According to vdW-DF-cx, monoclinic AlIn6PAs6 [Cm, monoclinic] (under biaxial strain of +2% in the (010) plane) has a calculated band gap of 0.0 eV.
At the vdW-DF-cx level, trigonal ordered Hf0.5Zr0.5N [P3m1, trigonal] shows a calculated band gap of 0.0 eV.
According to optB86b-vdW, monoclinic ordered PtGe0.25Si0.75 [Pm, monoclinic] has a calculated band gap of 0.0 eV.
According to DFT-r2SCAN, cubic perovskite VCaO3 (at 9 GPa) has a calculated band gap of 0.0 eV.
According to PBE0, HfTiO4 [I-4m2] (+1.5% biaxial strain in the (001) plane) has a calculated band gap of 4.3 eV. In the lab, HfTiO4 (orthorhombic, Pbcn) shows an optical gap of 3.42 eV (film, annealed, indirect allowed transition, XPS Hf:Ti 0.38:0.62, optical absorption).
According to DFT-PBEsol, CoNi2Pd [Cmmm] has a calculated band gap of 0.0 eV.
At the DFT-HSE06 level, an atomically thin sheet of ordered Sn0.5Si0.5S0.5Se1.5 shows a calculated band gap of 0.9 eV.
According to HSE06@PBE, tetragonal ordered NaTa0.5Nb0.5O3 [P4/mmm, tetragonal] (-3% equibiaxial strain in (001), other strain components zero) has a calculated band gap of 3.7 eV.
According to DFT-PBE, orthorhombic BiNiO3 [Pnma] (+1% biaxial strain in the (001) plane) has a calculated band gap of 0.0 eV. Experiment gives unstrained BiNiO3 (triclinic distorted perovskite, P-1) a band gap of 1.1 eV (powder, soft X-ray emission and absorption).
At the DFT-PBEsol level, monoclinic Pb6SeTe5 [P2/m, monoclinic] shows a calculated band gap of 0.4 eV.
At the DFT-r2SCAN level, tetragonal ordered Sn0.5Ge0.5O2 [I41md, tetragonal] (+3% equibiaxial strain in (001), other strain components zero) shows a calculated band gap of 1.3 eV.
At the rVV10 level, tetragonal ordered GeS0.5Te0.5 [P4/mmm, tetragonal] (at 1.5 GPa) shows a calculated band gap of 0.0 eV.
At the HSE06@PBE level, tetragonal ordered CdSe0.5Te0.5 [P-4m2, tetragonal] shows a calculated band gap of 1.2 eV.
According to HSE06@PBE, orthorhombic SnSi2O6 [C222, orthorhombic] has a calculated band gap of 5.0 eV.
According to DFT-r2SCAN, tetragonal NiCo2Si6 [I4/mmm, tetragonal] (under uniaxial strain of +2% in the [110] direction, other dimensions fixed) has a calculated band gap of 0.0 eV.
At the GW (G0W0 from PBE) level, h-BN (+2% equibiaxial strain in (0001), other strain components zero) shows a calculated band gap of 4.8 eV. As measured, unstrained BN (hexagonal, P63/mmc) has a band gap of 6.4 eV (approximate).
According to DFT-r2SCAN, rhombohedral AlTiPr2O6 [R-3, rhombohedral] has a calculated band gap of 0.0 eV.
At the DFT-PBEsol level, PtCo3Si4 [R3] shows a calculated band gap of 0.0 eV.
According to LDA+SOC, tetragonal Pt2Si (+3.6% equibiaxial strain in (110), other strain components zero) has a calculated band gap of 0.0 eV.
According to DFT-r2SCAN, tetragonal CuRuNb2 [P4/mmm, tetragonal] (under uniaxial strain of -3% in the [001] direction, other dimensions fixed) has a calculated band gap of 0.0 eV.
According to DFT-PBE, hexagonal ordered W0.5Mo0.5S2 [P-6m2, hexagonal] (at 6 GPa) has a calculated band gap of 0.5 eV. When W0.5Mo0.5S2 (alloy, P63/mmc) at ambient pressure is measured, the band gap is 1.4 eV (photoluminescence at ambient conditions).
According to DFT-r2SCAN, an atomically thin sheet of SnSSe has a calculated band gap of 0.4 eV.
According to revTPSS, orthorhombic AgCoRhNb [Pmmm, orthorhombic] (under biaxial strain of +3% in the (001) plane) has a calculated band gap of 0.0 eV.
At the GW (G0W0 from PBE) level, CdI2-type PtO2 shows a calculated band gap of 2.5 eV. As measured, PtO2 (P-3m1) has a band gap of 1.8 eV (nanostructure, quoted from Jin et al.).